Calculated properties

- powellite (calcium molybdate), single point on the r2SCAN geometry: HSE06 calculated bandgap energy 4.88 eV; vs observed: band gap = 4.76 eV (single crystal, optical absorption edge)
- ilmenite-type sodium bismuthate(V): HSEsol ΔE<sub>f</sub> -1.16 eV atom⁻¹
- alpha-chromium(III) oxide: vdW-DF-cx ΔE<sub>f</sub> -2.08 eV atom⁻¹; vs observed: formation enthalpy = -1134.7 kJ/mol (eskolaite, 298 K)
- Ag<sub>2</sub>GeS<sub>3</sub> (Cmc2<sub>1</sub>, orthorhombic): HSE06+D3 calculated minimum vertical gap between the valence and conduction bands 1.95 eV; vs observed: smallest direct gap = 2.13 eV (powder, UV-vis diffuse reflectance)